First-principles data

Formula & Space group & System & experimental value & Functional & Remark & Theoretical band gap E$_g$ [eV] \\
\hline
diamond-cubic germanium & - & - & - & PBE0 & - & 0.75 \\
zinc-blende aluminum arsenide & - & -1% biaxial strain in the (001) plane & unstrained AlAs (F-43m): band gap = 2.13 eV (indirect) & r²SCAN & - & 1.72 \\
rutile (titanium dioxide) & - & +2% uniaxial strain along [100] & unstrained TiO2 (rutile, P42/mnm): band gap = 3.0 eV (bulk) & GW (G₀W₀@PBEsol) & doubtful: the step to a band edge, which was taken from another method's bands, may not hold here & 3.26 \\
Ge$_3$Si$_5$ & Cm & -1.5% biaxial strain in the (100) plane & - & GGA-PBEsol & - & 0.17 \\
boron phosphide & F-43m & on the lattice of BAs & unstrained BP (adamantine, F-43m): band gap = 2.0 eV (300 K) & GGA-PBE & - & 1.44 \\
GeSi$_5$C$_6$ & P3m1 & - & - & PBE0@PBE & - & 3.28 \\
B2 RuZr & - & on the lattice of CuZr & - & WC & - & 0.00 \\
CoNiCuAl$_3$ & Amm2 & +4.5% shear strain between [100] and [001] & - & r²SCAN & - & 0.00 \\
magnesium niobate & P2$_1$2$_1$2 & - & MgNb2O6 (Pbcn): optical gap = 4.2 eV (single crystal, 15 K, optical absorption edge) & HSE06@PBE & - & 4.88 \\
zirconium germanate & P-42$_1$m & - & - & HSEsol & - & 4.24 \\
Ni$_4$Al$_2$BiSb & Pm & -0.5% uniaxial strain along [001] & - & AM05 & - & 0.00 \\
In2GaAlO6 & R3 & - & - & HSE06@PBE & - & 3.75 \\